Simulation summary

| Formula | Symmetry | System | lab value | Functional | Remark | Theoretical band-gap energy [eV] |
|---|---|---|---|---|---|---|
| Li₅Cu | P4/mmm | on the lattice of Ag5Cu | - | hybrid DFT (HSE06) | - | 0.00 |
| ScTiB₄ | Immm | - | - | hybrid DFT (HSE06) | - | 0.00 |
| SbRhF6 | R-3 | - | - | HISS | - | 4.02 |
| gamma-H₂CdO₂ | - | +3% biaxial strain in the (001) plane | H2CdO2 (P-3m1): band gap 4.45 eV (nanostructure, 40 nm, optical absorption) | GLLB-SC | - | 3.89 |
| B₂NP | Pmc2₁ | +3.6% biaxial strain in the (001) plane, other dimensions held | - | rSCAN | - | 1.14 |
| CaY₂Cu₂Au | I4mm | on the lattice of CaY2Pt2Au | - | DFT (r2SCAN) | - | 0.00 |
| In₃GaNSb₃ | R3m | - | - | DFT (r2SCAN) | - | 0.00 |
| Cd₃ZnSe₄ | P3m1 | on the lattice of Cd3ZnS4 | - | evGW0@r2SCAN | - | 2.06 |
| InSbGeTe₄ | R3m | -2% biaxial strain in the (0001) plane | - | hybrid DFT (HSE06) | - | 0.28 |
| Nb2MoRu | P4/mmm | - | - | hybrid DFT (HSE06) | - | 0.00 |
| Cs₃Au₃P₂ | R-3m | +1.5% uniaxial strain along [11-20] | - | DFT (LDA) | - | 1.04 |
| SnHf₂SiO₈ | Immm | - | - | DSH | - | 5.04 |
| Ti₄IrPt₃Ge₄ | P-43m | - | - | hybrid DFT (HSE06) | - | 0.00 |
| GeBiTe₂Se | C2 | -1% biaxial strain in the (001) plane | - | r2SCAN+D3(BJ) | - | 0.57 |
| Ti₄Pt₄In₂BiSb | I-4 | - | - | GW (G0W0 from PBE) | - | 0.95 |
| AlSe | Pnnm | - | - | DD-RSH-CAM | - | 2.62 |
| ScCuOS | P4/nmm | at 5 GPa | - | hybrid DFT (HSE06) | - | 2.86 |
| Zr₃Ti₂NbN₆ | P3m1 | - | - | LDA (VWN) | - | 0.00 |
| SiTe₂ | I-42d | - | - | hybrid DFT (HSE06) | - | 1.75 |
| 2H-WS₂ | P6₃/mmc | +3% uniaxial strain along [11-20], other dimensions held | unstrained WS2 (2H, P63/mmc): band gap 1.4 eV (bulk, indirect) | LC-ωPBE | - | 4.99 |
| La4Pd3O8 | I4/mmm | +1.6% biaxial strain in the (001) plane | - | hybrid DFT (HSE06) | - | 0.00 |
| Sn₄Ge₃Si₃ | Imm2 | - | - | HISS | doubtful | 0.50 |
| In₂NAs | P-4m2 | -0.8% biaxial strain in the (001) plane | - | hybrid DFT (HSE06) | - | 0.00 |
| CdMg₂STe₂ | C222 | - | - | hybrid DFT (HSE06) | - | 1.41 |
| Ag₂AuIn | P4/mmm | - | - | HISS | - | 0.00 |
| Sb₂S₂Se | R-3m | -0.75% biaxial strain in the (0001) plane | Sb2S2Se (alloy, Pnma): band gap 1.42 eV (film, optical transmission) | LDA (VWN) | - | 0.50 |
| Sr2Rh2GeSi | P4mm | - | - | DFT-PBEsol | - | 0.00 |
| Hf₂SiS₆ | P-31m | - | - | TASK | - | 1.13 |
| Mg₄SSe₂Te | P-4m2 | -1.6% uniaxial strain along [110] | - | r2SCAN0 | - | 3.73 |
| CsKNa₂Se₂ | P4mm | on the lattice of CsKNa2S2 | - | hybrid DFT (HSE06) | - | 3.23 |
| In₄PAsSb₂ | Pmm2 | at 1.5 GPa | - | hybrid DFT (HSE06) | - | 0.46 |
| In₃Ga₅Se₅S₃ | P3m1 | - | - | LAK | - | 1.62 |